Calculated properties

Calculations on ordered SrHf0.5Zr0.5O3 [P4/mmm] with HSE06@PBE yield a calculated minimum direct band gap of 5.454 eV.
Calculations on RbCoF3 [Pm-3m] with DFT (PBEsol) yield a density of 4.936 g/cm³, an average distance from each atom to its closest neighbor of 2.207 Å, a length of lattice vector a of 4.077 Å and an avg. NN distance at the Co site (6 neighbors) of 2.038 Å. As measured, it has a density of 4.757 g/cm³ (perovskite (cubic), 295 K, X-ray) and a = 4.116 Å (perovskite).
With MACE-MPA-0 (machine-learned potential), we obtain for Ti2TaC2Si [P3m1] an enthalpy of formation of -0.80 eV atom⁻¹.
Calculations on Cu3F2Br4 [I4/mmm] with PET-MAD-S 1.6 (machine-learned potential) yield an atomic volume of 22.5 Å³ per atom.
With DFT (PBEsol), we obtain for hcp Pb [P63/mmc] an atomic volume of 29.9 Å³ per atom. Measurements on it find a volume of 29.31 Å³/atom (diffraction).
Calculations on In2Al4As4BiP [P3m1] (at 3 GPa) with DFT (r2SCAN) yield a length of lattice vector a of 4.077 Å, a lattice parameter c of 20.36 Å, a density of 4.971 g/cm³, an average distance from each atom to its closest neighbor of 2.466 Å, a min. Al–1NN distance of 2.331 Å and a maximum distance from Al to its first-shell neighbors of 2.693 Å.
Calculations on alpha-Ga with DFT (PBEsol) yield an atomic volume of 19.4 Å³ per atom. As measured, Ga (Cmce) has a volume of 19.47 Å³/atom (diffraction).
With DFT-LDA, we obtain for a sheet of TiPSe3 (on the lattice of TiPS3) a work function of 4.02 eV.
With MACE-MPA-0 (machine-learned potential), we obtain for BaNbPO2 [P4/mmm] a Hill shear modulus of 49.70 GPa, an aggregate Young's modulus Y (VRH) of 129.9 GPa, an elastic modulus C11 of 181.2 GPa, an elastic modulus C12 of 137.3 GPa, an elastic modulus C13 of 33.65 GPa and an elastic modulus C33 of 242.6 GPa.
With DFT-LDA, we obtain for ordered ScIn0.5Ga0.5O3 [R3] (ε_[1-100] = +3%, uniaxial) a calculated electronic band gap of 3.09 eV.
Calculations on ordered GeZr0.5Ti0.5O3 [P4mm] with DFT (r2SCAN) yield an atomic volume of 13.1 Å³ per atom.
Calculations on Mg3Pb3Zn2S8 [C2/m] (on the lattice of Mg3Cd3Zn2S8) with DFT (PBE) yield a CBM effective mass of 0.39 m_0.
Calculations on Nb2YLaO8 [C2] ((010) plane strained biaxially by +1.5%) with DFT (PBEsol) (remark: doubtful) yield a direction-averaged hole mass m_h (harmonic mean) of 1.802 m_0.
Calculations on a 2D form of TeMoO6 (in the WMoO6 lattice) with DFT (PBE) yield an average distance from each atom to its closest neighbor of 1.847 Å, a geometric thickness (center to center of the outermost atoms) of 6.789 Å and an avg. NN distance at the Te site (5 neighbors) of 1.957 Å.
With DFT (PBEsol), we obtain for AgSeVO5 [Pbcm] (+1.5% biaxial strain in the (100) plane, other dimensions held) a calculated electronic band gap of 0.39 eV.
With PW91, we obtain for Nb2SrBa3O9 [P63/mmc] a calculated electronic band gap of 3.40 eV.
With PET-MAD-S 1.6 (machine-learned potential), we obtain for B4N3P [P3m1] (remark: doubtful: it includes the strain energy of another functional's geometry) an enthalpy of formation of -0.76 eV atom⁻¹.
With GFN1-xTB (tight binding), we obtain for CuPt-ordered InP0.5As0.5 [R3m] (ε_[0001] = -0.5%, uniaxial) an elastic strain energy of 0.145 meV/atom and an axial stress under uniaxial loading (tensile positive) of -0.337 GPa.
With PET-OMat-S (machine-learned potential), we obtain for Ni4CoSi10 [I4/m] (remark: without LO-TO splitting) a maximum zone-center phonon frequency (no LO-TO splitting) of 379 1/cm.
With DFT (PBE), we obtain for wurtzite GaN [P63mc] (on the lattice of AlN) (remark: without LO-TO splitting) a maximum zone-center phonon frequency (no LO-TO splitting) of 747 1/cm. In the lab, unstrained GaN (P63mc) shows a highest zone-centre phonon of 692 cm⁻¹ (300 K, inelastic x-ray scattering).
With HSE06@PBE, we obtain for GaNaK2P2 [Ibam] (ε_[010] = +3%, uniaxial) a calculated minimum direct band gap of 1.898 eV.
Calculations on SrHCl [P4/nmm] with DFT (PBE) yield a static relative permittivity of 9.8.
With DFT (PBE), we obtain for a 2D form of La2O2Sb2Se3S (remark: doubtful: the gap is so narrow that the bands may be crossed or inverted) a calculated minimum direct band gap of 0.028 eV.
Calculations on Nb2PbSrO6 [I-42m] with DFT (PBE) yield an enthalpy of formation of -2.44 eV atom⁻¹.
Calculations on SnGeSc2Sb2S8 [C222] (+3% biaxial strain in the (001) plane) with PET-OMat-S (machine-learned potential) yield an atomic volume of 24.0 Å³ per atom.
Calculations on PbSnGe2 [Pmn21] ((001) plane strained biaxially by -3%) with DFT (r2SCAN) yield a density of states N(E) averaged over approximately E_F ± 0.2 eV of 0.081 states/eV per atom, an elastic strain energy of 14.81 meV/atom and an average in-plane stress (tensile positive) of -2.599 GPa.
Calculations on BaCaSn2O6 [P4/mmm] with CHGNet 0.3.0 (machine-learned potential) (remark: without LO-TO splitting) yield a maximum zone-center phonon frequency (no LO-TO splitting) of 721 1/cm.
Calculations on CrCuS2 [R-3m] (ε_[0001] = -3%, uniaxial) with DFT (PBEsol) yield a length of lattice vector a of 3.521 Å, a lattice parameter c of 19.68 Å, a density of 4.236 g/cm³, an average distance from each atom to its closest neighbor of 2.153 Å, a min. S–1NN distance of 2.085 Å and a maximum distance from S to its first-shell neighbors of 2.358 Å. Measurements on unstrained CrCuS2 (rhombohedral, R-3m) find a = 3.482, c = 18.686 Å.
Calculations on hexagonal H4NF with DFT (PBE) (remark: doubtful) yield a direction-averaged hole mass m_h (harmonic mean) of 7.522 m_0.
Calculations on AlB3N4 [Pmm2] with PBE+D3(BJ) yield a maximum distance from Al to its first-shell neighbors of 1.699 Å.
With SCAN, we obtain for SbFeO2F2 [C2/c] a total magnetic moment per atom of 0.00 μB per atom.
Calculations on Ti5C2N3 [R-3m] ((0001) plane strained biaxially by +1%) with DFT (PBEsol) yield a density of states N(E) averaged over approximately E_F ± 0.2 eV of 0.292 states/eV per atom, an elastic strain energy of 3.502 meV/atom and an average in-plane stress (tensile positive) of 5.960 GPa.